PBEsol predicts that Sr2Ir4CuSb3 [P-4m2, tetragonal] has a volume of 20.5 Å³/atom.
r2SCAN+D3(BJ) predicts that TaS2 [Cmcm, orthorhombic] has a volume of 19.2 Å³/atom. In the lab, TaS2 (Fmm2) shows a volume of 35.06 Å³/atom (diffraction).
SCAN predicts that FeGe [Pm-3m, cubic] has a volume of 11.5 Å³/atom. When FeGe (P213) is measured, the volume is 12.89 Å³/atom (diffraction).
PET-OMAD-S (machine-learned potential) predicts that Ru6Pt [R-3m] has a volume of 13.6 Å³/atom.
HSE06 gives Rb2PbSn2Se4 [C2/m, monoclinic] a volume of 33.3 Å³/atom.
PET-OMat-S (machine-learned potential) gives ScPd [Cmcm] a volume of 18.9 Å³/atom. As measured, ScPd (Pm-3m) has a volume of 17.69 Å³/atom (diffraction).
r²SCAN gives β1-Ni3Si a volume of 10.4 Å³/atom.
SCAN+rVV10 predicts that CrPS4 [C2/m, monoclinic] has a volume of 20.3 Å³/atom. Experimentally, CrPS4 (C2) has a volume of 20.16 Å³/atom (diffraction).
HSE06 gives BeAs2 [P21/c, monoclinic] a volume of 19.2 Å³/atom.
r2SCAN+D3(BJ)-ATM+SOC gives ScI3 [R-3, rhombohedral] a volume of 38.6 Å³/atom.
HSE06 gives NaBC [P-6m2, hexagonal] a volume of 9.5 Å³/atom.
r²SCAN gives Ba3Ru2ZnO9 [P-3m1, trigonal] a volume of 13.0 Å³/atom.
r²SCAN gives Rh3Sn4 [C2/m, monoclinic] a volume of 20.0 Å³/atom.
HSE06 predicts that Mg2C3 [Pnnm, orthorhombic] has a volume of 12.5 Å³/atom.
HSE06 predicts that AgAlTe2 [P21/c, monoclinic] has a volume of 30.4 Å³/atom. As measured, AgAlTe2 (I-42d) has a volume of 29.31 Å³/atom (diffraction).
HSE06 gives ZnCd3Hg2S6 [P1] a volume of 24.6 Å³/atom.